| Crystal | Symmetry | Case | Theory | Work function Φ [eV] | lab value |
|---|---|---|---|---|---|
| 2H-TaS2 | P6_3/mmc | two-dimensional structure, 1 layer | PBE+D3(BJ) | 5.9 | TaS2 (P63/mmc): work function = 5.6 eV |